DFT results

compound & space group & system & method & result & observed \\
\hline
UFe2P2 & I4/mmm & - & DFT (PBEsol) & lattice constant a 3.758 Å; unit-cell parameter c 9.210 Å & - \\
AlInSc & P$\bar{6}$m2, No. 187 & - & DFT (r2SCAN) & lattice constant a 4.653 Å; unit-cell parameter c 3.253 Å & - \\
PtTiTe$_{4}$ & P$\bar{3}$m1, No. 164 & Sb replacing Te (next to 3 Ti), sublattice concentration 1/16 & r2SCAN+D3(BJ) & lattice constant a 3.933 Å; unit-cell parameter c 11.77 Å; mean dopant–neighbour distance over the 3 closest atoms 2.791 Å; volume change per atom -0.841 % & - \\
Zn$_{3}$Hg$_{4}$Te$_{7}$ & Cm, No. 8 & Al replacing Hg (site 4 of 4), sublattice concentration 1/12 & DFT (r2SCAN) & lattice constant a 7.756 Å; b 4.511 Å; unit-cell parameter c 26.00 Å; mean dopant–neighbour distance over the 4 closest atoms 2.639 Å; volume change per atom -0.250 % & - \\
Zn$_{2}$MgSSe$_{2}$ & I$\bar{4}$m2, No. 119 & Sb replacing Se, sublattice concentration 1/10 & hybrid DFT (HSE06) & lattice constant a 4.016 Å; unit-cell parameter c 17.46 Å; mean dopant–neighbour distance over the 4 closest atoms 2.682 Å; volume change per atom 1.835 % & - \\
Ge$_{8}$S$_{3}$Se$_{4}$Te & Cm, No. 8 & - & DFT (PBEsol) & lattice constant a 6.745 Å; b 3.894 Å; unit-cell parameter c 26.22 Å & - \\
Nb$_{2}$B$_{3}$ & C2/c, No. 15 & Al replacing B (site 1 of 3), sublattice concentration 1/30 & DFT (r2SCAN) & lattice constant a 3.322 Å; b 19.67 Å; unit-cell parameter c 3.150 Å; mean dopant–neighbour distance over the 3 closest atoms 2.024 Å; volume change per atom 2.046 % & - \\
MnHf$_{2}$B$_{2}$ & P4/mbm, No. 127 & - & DFT (PBEsol) & lattice constant a 6.017 Å; unit-cell parameter c 3.328 Å; crystallographic density D$_{x}$ 11.95 g/cm3; average nearest-neighbor distance ⟨d$_{NN}$⟩ 2.192 Å; shortest nearest-neighbor distance 1.820 Å & - \\
Ga$_{8}$TeSe$_{4}$S$_{3}$ & P3m1, No. 156 & Cd replacing Ga (site 1 of 8), sublattice concentration 1/24 & r2SCAN+D3(BJ) & lattice constant a 3.750 Å; unit-cell parameter c 31.60 Å; mean dopant–neighbour distance over the 4 closest atoms 2.549 Å; volume change per atom -0.104 % & - \\
MgAgZn2Se4 & I-42m & Au substituting for Zn, 1 in 8 & DFT (r2SCAN) & lattice constant a 5.746 Å; unit-cell parameter c 11.93 Å; mean dopant–neighbour distance over the 4 closest atoms 2.531 Å; volume change per atom 0.905 % & - \\
Ni$_{2}$MgSbO$_{6}$ & R3, No. 146 & Pd replacing Ni (site 2 of 2), sublattice concentration 1/8 & DFT (r2SCAN) & lattice constant a 5.095 Å; unit-cell parameter c 13.86 Å; mean dopant–neighbour distance over the 6 closest atoms 2.034 Å; volume change per atom 1.786 % & - \\
NbSe$_{2}$Cl$_{2}$ & P$\bar{1}$, No. 2 & - & HSE06+D3 & lattice constant a 6.326 Å; b 6.503 Å; unit-cell parameter c 7.404 Å; crystallographic density D$_{x}$ 4.465 g/cm3; average nearest-neighbor distance ⟨d$_{NN}$⟩ 2.457 Å; average spacing between adjacent layers 6.658 Å & a = 6.35, b = 6.538, c = 7.261 Å (diffraction structure determination, on the paper's own axes) \\
hexagonal zirconium(II) oxide & - & Ir replacing Zr (6-fold site), sublattice concentration 1/27 & DFT (r2SCAN) & lattice constant a 5.305 Å; unit-cell parameter c 3.197 Å; mean dopant–neighbour distance over the 6 closest atoms 2.517 Å; volume change per atom 0.903 % & - \\
Si2C & Cm & B substituting for C (site 1 of 4), 1 in 12 & DFT (r2SCAN) & lattice constant a 14.76 Å; b 3.247 Å; unit-cell parameter c 7.334 Å; mean dopant–neighbour distance over the 2 closest atoms 1.675 Å; volume change per atom 0.564 % & - \\
ZnCo$_{6}$Ru & P4/mmm, No. 123 & - & DFT (PBEsol) & lattice constant a 3.527 Å; unit-cell parameter c 6.983 Å; crystallographic density D$_{x}$ 9.941 g/cm3; average nearest-neighbor distance ⟨d$_{NN}$⟩ 2.474 Å; mean separation ⟨d⟩ between cobalt and its 12 closest neighbors 2.486 Å & - \\
Ag$_{2}$CaSe$_{2}$ & P$\bar{3}$m1, No. 164 & Cd replacing Ag, sublattice concentration 1/12 & DFT (r2SCAN) & lattice constant a 4.337 Å; unit-cell parameter c 7.219 Å; mean dopant–neighbour distance over the 7 closest atoms 2.884 Å; volume change per atom 1.409 % & - \\
GaRuMg & Amm2, No. 38 & - & DFT (r2SCAN) & lattice constant a 4.188 Å; b 3.223 Å; unit-cell parameter c 13.13 Å; crystallographic density D$_{x}$ 7.311 g/cm3; average nearest-neighbor distance ⟨d$_{NN}$⟩ 2.627 Å; shortest nearest-neighbor distance 2.596 Å & - \\
fluorite-type platinum dialuminide & Fm$\bar{3}$m, No. 225 & Mo replacing Pt, sublattice concentration 1/16 & DFT (r2SCAN) & lattice constant a 5.914 Å; mean dopant–neighbour distance over the 8 closest atoms 2.602 Å; volume change per atom 0.500 % & - \\
SnO$_{2}$ (tin(IV) oxide) & P1, No. 1 & - & DFT (PBEsol) & lattice constant a 5.746 Å; b 8.260 Å; unit-cell parameter c 8.286 Å & - \\
Ga$_{4}$Ni$_{3}$RhY$_{2}$ & C222, No. 21 & Pb replacing Ga (site 1 of 3), sublattice concentration 1/12 & DFT (r2SCAN) & lattice constant a 5.811 Å; b 5.809 Å; unit-cell parameter c 9.890 Å; mean dopant–neighbour distance over the 4 closest atoms 2.563 Å; volume change per atom 2.205 % & - \\
Cu$_{3}$Mg$_{2}$Ge & R$\bar{3}$m, No. 166 & Al replacing Ge, sublattice concentration 1/4 & DFT (r2SCAN) & lattice constant a 5.011 Å; unit-cell parameter c 12.02 Å; mean dopant–neighbour distance over the 6 closest atoms 2.467 Å; volume change per atom 0.086 % & - \\
ilmenite-type magnesium metagermanate & R$\bar{3}$, No. 148 & In replacing Mg, sublattice concentration 1/8 & DFT (r2SCAN) & lattice constant a 5.000 Å; unit-cell parameter c 13.90 Å; mean dopant–neighbour distance over the 6 closest atoms 2.205 Å; volume change per atom 3.450 % & - \\
Hf2Ge & I4/mcm & Cd substituting for Ge, 1 in 8 & DFT (r2SCAN) & lattice constant a 6.646 Å; unit-cell parameter c 5.305 Å; mean dopant–neighbour distance over the 10 closest atoms 2.850 Å; volume change per atom 1.760 % & - \\
cubic antiperovskite Sr$_{3}$NBi & - & P replacing N, sublattice concentration 1/7 & DFT (r2SCAN) & lattice constant a 5.297 Å; mean dopant–neighbour distance over the 6 closest atoms 2.842 Å; volume change per atom 4.297 % & - \\
ZrSe$_{5}$ & Cmcm, No. 63 & - & r2SCAN+D3(BJ) & lattice constant a 3.704 Å; b 13.77 Å; unit-cell parameter c 12.34 Å; crystallographic density D$_{x}$ 5.133 g/cm3; average nearest-neighbor distance ⟨d$_{NN}$⟩ 2.542 Å; average spacing between adjacent layers 6.883 Å & - \\
PdPS (palladium phosphide sulfide) & Pbcn, No. 60 & Sb replacing S, sublattice concentration 1/16 & r2SCAN+D3(BJ) & lattice constant a 13.28 Å; b 5.711 Å; unit-cell parameter c 5.733 Å; mean dopant–neighbour distance over the 3 closest atoms 2.513 Å; volume change per atom 0.722 % & - \\
SnGeSSe$_{3}$ & P3m1, No. 156 & Sb replacing Ge (next to 6 Se), sublattice concentration 1/6 & r2SCAN+D3(BJ) & lattice constant a 3.691 Å; unit-cell parameter c 24.55 Å; mean dopant–neighbour distance over the 6 closest atoms 2.731 Å; volume change per atom 1.745 % & - \\
Al$_{4}$In$_{4}$P$_{7}$As & Pm, No. 6 & Ga replacing In (site 3 of 4), sublattice concentration 1/8 & DFT (r2SCAN) & lattice constant a 6.960 Å; b 4.018 Å; unit-cell parameter c 13.35 Å; mean dopant–neighbour distance over the 4 closest atoms 2.422 Å; volume change per atom -1.390 % & - \\
Ag2ZnSiO4 & Pc & Cu substituting for Zn, 1 in 4 & DFT (r2SCAN) & lattice constant a 5.535 Å; b 5.452 Å; unit-cell parameter c 8.687 Å; mean dopant–neighbour distance over the 4 closest atoms 1.970 Å; volume change per atom -0.339 % & - \\
BaCoO$_{3}$ (barium cobaltate) & R$\bar{3}$m, No. 166 & - & DFT (PBEsol) & lattice constant a 5.561 Å; unit-cell parameter c 20.58 Å & - \\
alpha-Ti$_{3}$C$_{2}$Si & - & Zn replacing Ti (6-fold site), sublattice concentration 1/24 & DFT (r2SCAN) & lattice constant a 3.075 Å; unit-cell parameter c 17.68 Å; mean dopant–neighbour distance over the 6 closest atoms 2.258 Å; volume change per atom 0.521 % & - \\
PtZnLa$_{2}$O$_{6}$ & C2/m, No. 12 & Ga replacing Zn, sublattice concentration 1/4 & DFT (r2SCAN) & lattice constant a 9.806 Å; b 5.553 Å; unit-cell parameter c 5.705 Å; mean dopant–neighbour distance over the 6 closest atoms 1.984 Å; volume change per atom 0.121 % & - \\